First-principles data

When ordered Hf0.25Zr0.75N [No. 65] (+0.8% isotropic strain within the (010) plane) is calculated with GGA-PBE, the theoretical band gap is 0.00 eV.
When BaSb2O6 [No. 162] (+1.6% isotropic strain within the (0001) plane) is calculated with PBE0@PBE, the theoretical band gap is 5.08 eV.
We ran WC on ordered Mg0.5Zn0.5O [No. 8] and found that its theoretical band gap is 1.82 eV. Experiment gives Mg0.5Zn0.5O (alloy, P63mc) a band gap of 4.5 eV (film).
When GeBi4Te7 [No. 164] (at a pressure of 4 GPa) is calculated with r2SCAN+rVV10, the theoretical band gap is 0.41 eV. As measured, GeBi4Te7 (P-3m1) at ambient pressure has a band gap of 0.22 eV (0 K).